DFT results

Compound; Space group; Case; Functional; Remark; Result; experiment
Ti4B3C; Pm-3m, #221; -; r2SCAN meta-GGA; -; "volumetric mass density 4.362 g cm⁻³; mean distance to the closest neighbouring atom 2.239 angstrom; cell parameter a 4.478 angstrom; avg. NN distance at the Ti site (6 neighbors) 2.239 angstrom"; -
Mg2SnS4; P-3m1, #164; -; r2SCAN meta-GGA; -; "volumetric mass density 3.217 g cm⁻³; mean distance to the closest neighbouring atom 2.435 angstrom; cell parameter a 7.501 angstrom; c-axis length 6.261 angstrom; avg. NN distance at the Sn site (4 neighbors) 2.397 angstrom"; Mg2SnS4 (orthorhombic, Pnma): density = 3.237 g/cm³ (single crystal, calculated from X-ray cell)
Y4Co4InGa; C2, #5; without spin polarization; HISS; -; mean atomic volume 18.9 Å³ per atom; -
CaMnO2; P4/mmm, #123; constrained to the CaFeO2 lattice; DFT (PBEsol); -; magnetic moment 0.80 μB per atom; -
LaCuCoP2; I-4m2, #119; -; DFT-LDA; -; "optical reflectance for 589 nm light 43.68 %; 589 nm refractive index 2.820; extinction coefficient κ (λ = 589 nm) 2.331; 193 nm refractive index 1.961; extinction coefficient κ (λ = 193 nm) 2.137"; -
Li7NbO6; R3, #146; -; DFT (PBEsol); -; mean atomic volume 9.1 Å³ per atom; -
CoPt3; Pm-3m; -1% biaxial strain in the (110) plane; DFT (PBEsol); -; mean atomic volume 13.9 Å³ per atom; unstrained CoPt3 (Pm-3m): volume = 14.06 Å³/atom (diffraction)
C28H12F4N4O2S2; P-1, #2; 3 GPa; rVV10; doubtful: the cell isn't fully relaxed; theoretical E_gap 0.28 eV; -
AlGa3P2As2; R3m; -; r2SCAN meta-GGA; -; "cell parameter a 3.933 angstrom; c-axis length 38.54 angstrom; volumetric mass density 4.322 g cm⁻³; mean distance to the closest neighbouring atom 2.386 angstrom"; -
dimorphite (As4S3); Pnma; at 2 GPa; rev-vdW-DF2; -; mean atomic volume 22.9 Å³ per atom; As4S3 (Pnma) at ambient pressure: volume = 26.08 Å³/atom (diffraction)
CaCu4P2; R-3m, #166; -; PBEsol+D3(BJ); doubtful: it includes the strain energy of another functional's geometry; E_form -0.44 eV/atom; -
Ga4N2PSb; Cm; -; vdW-DF-cx; -; electronic density of states near the Fermi level (within about 0.2 eV) 0.140 states/eV per atom; -
Fe6InGe; P4/mmm; -; r2SCAN meta-GGA; -; magnetic moment 1.86 μB per atom; -
CsBiTe2; R3m, #160; -; TASK; -; electron effective mass 0.22 m_0; -
Sn3PbTe4; Pm-3m, #221; -; TM; -; theoretical E_gap 0.00 eV; -
Fe5Ge; P-3m1, #164; without spin polarization; mBEEF; -; theoretical E_gap 0.00 eV; -
rutile VO2; P42/mnm, #136; [110], [001] shear strain component = +2.4%; MS-PBEl; -; magnetic moment 0.33 μB per atom; -
YCuGa; C2/m, #12; -; HSE06 hybrid DFT; -; Debye characteristic temperature from elastic data 334.7 K; -
Mo2IrO6; P-3m1, #164; 5 GPa; DFT (PBEsol); not the ground state; mean atomic volume 9.6 Å³ per atom; -
ErZrBi; P4/nmm; at 1.5 GPa; r2SCAN meta-GGA; -; magnetic moment 0.88 μB per atom; -
Mg2Cd2ZnO5; Cm, #8; -; DFT (PBEsol); -; mean atomic volume 13.4 Å³ per atom; -
Sr2In6Cd; P-3m1, #164; -; HSEsol; -; theoretical E_gap 0.00 eV; -
TaNb4Ru5; P2/m; -; DFT (PBEsol); -; mean atomic volume 15.5 Å³ per atom; -
LaCuO3; R-3c; -; DFT (PBEsol); -; E_form -2.13 eV/atom; -